Within optB88-vdW, LiZrRhPb (F-43m, no. 216) is found to have a cell volume per atom of 18.1 A^3/atom.
Within r2SCAN meta-GGA, Ti2WCo3AlGe2 (Pm) (remark: doubtful) is found to have a cell volume per atom of 13.5 A^3/atom.
Rb3CoH6 (Fm-3m) (+1.2% biaxial strain in the (111) plane) was studied in MS2, where its cell volume per atom equals 15.7 A^3/atom.
Within r2SCAN-L, CuAlBr4 (I-4) is found to have a cell volume per atom of 28.9 A^3/atom. Experimentally, CuAlBr4 (P-42c) has a volume of 29.04 Å³/atom (293 K, diffraction).
FeAuSb4 (P2/m, no. 10) ((001) in-plane biaxial strain of -1.5%) was studied in DFT (PBEsol), where its cell volume per atom equals 21.9 A^3/atom.
Within N12, Ta2PtSiGe (I4/m, no. 87) is found to have a cell volume per atom of 15.4 A^3/atom.
Within DFT (PBEsol), G-phase MnAl12 (at 20 GPa) is found to have a cell volume per atom of 13.5 A^3/atom.
Zn2BiSbO6 (R-3) was studied in r2SCAN meta-GGA, where its cell volume per atom equals 13.2 A^3/atom.
ZrMo2SnS8 (P2/m, no. 10) (at 4 GPa) was studied in GFN1-xTB (tight binding), where its cell volume per atom equals 17.2 A^3/atom.
Within TM, Sc2OS2 (P4/nmm, no. 129) is found to have a cell volume per atom of 17.1 A^3/atom.
OsCl4 (Cmmm, no. 65) was studied in BEEF-vdW, where its cell volume per atom equals 26.6 A^3/atom.
Mg3Cu4Ga (I4/mmm) was studied in HSE06 hybrid DFT, where its cell volume per atom equals 14.9 A^3/atom.
Within vdW-DF, NbPt2 (Fd-3m) is found to have a cell volume per atom of 17.4 A^3/atom. Measurements on NbPt2 (Immm) find a volume of 15.60 Å³/atom (diffraction).
MgGeAs2 (I-42d, no. 122) was studied in MACE-MPA-0 (machine-learned potential), where its cell volume per atom equals 25.6 A^3/atom.
LiVPO5 (Pnma, no. 62) was studied in r2SCAN meta-GGA, where its cell volume per atom equals 10.4 A^3/atom.
RbKNaAuF6 (F-43m, no. 216) was studied in r2SCAN meta-GGA, where its cell volume per atom equals 16.0 A^3/atom.
C10H12N2O4 (P-1) was studied in r2SCAN+D3(BJ), where its cell volume per atom equals 8.6 A^3/atom. Experimentally, C10H12N2O4 (P-1) has a volume of 9.23 Å³/atom (294 K, diffraction).
Within PET-OMat-S (machine-learned potential), Fe2AlSe2 (I4/mmm, no. 139) is found to have a cell volume per atom of 17.7 A^3/atom.
Within r2SCAN meta-GGA, Y2Zn2Tl (P4/mbm, no. 127) is found to have a cell volume per atom of 22.8 A^3/atom.
Within PET-OMAD-S (machine-learned potential), Sr2Ag2PSb (P-6m2, no. 187) ((10-10) in-plane biaxial strain of +3%) is found to have a cell volume per atom of 26.2 A^3/atom.
Sr2FePtO6 (R-3) was studied in r2SCAN meta-GGA, where its cell volume per atom equals 12.2 A^3/atom.
Hf2PtSe3Te3 (Cm) (+0.8% uniaxial strain along [100]) was studied in HSE06+D3, where its cell volume per atom equals 26.7 A^3/atom.
Within DFT (PBEsol), In2B3AsSb4 (R3m) is found to have a cell volume per atom of 22.6 A^3/atom.
Within PET-MAD-S 1.6 (machine-learned potential), ZrB (Pnma) is found to have a cell volume per atom of 13.6 A^3/atom.
Within DFT (PBEsol), SrZnO2 (Cmcm, no. 63) is found to have a cell volume per atom of 13.6 A^3/atom. In the lab, SrZnO2 (Pnma) shows a volume of 13.90 Å³/atom (diffraction).
Within PET-OMat-S (machine-learned potential), alpha-Li3N ((0001) in-plane biaxial strain of +2.4%) is found to have a cell volume per atom of 11.6 A^3/atom. Experimentally, unstrained Li3N (P6/mmm) has a volume of 11.36 Å³/atom (diffraction).
Within HSE06+D3, SbSe2 (C2/m, no. 12) ((001) in-plane biaxial strain of +2%) is found to have a cell volume per atom of 28.0 A^3/atom.
Within DFT (PBEsol), Fe6PtPdNi2 (P4mm, no. 99) is found to have a cell volume per atom of 12.0 A^3/atom.
TaCr7 (I4/mmm, no. 139) (at 6 GPa) was studied in TM, where its cell volume per atom equals 11.8 A^3/atom.
Within SOGGA, LaCdPS (R-3m, no. 166) is found to have a cell volume per atom of 23.6 A^3/atom.
CI2Se4 (Pna21, no. 33) was studied in r2SCAN+rVV10 (remark: doubtful: it relaxed to a cell whose proportions differ from the given one's by over 8%), where its cell volume per atom equals 29.8 A^3/atom.
InAt (Fm-3m, no. 225) was studied in LAK, where its cell volume per atom equals 48.9 A^3/atom.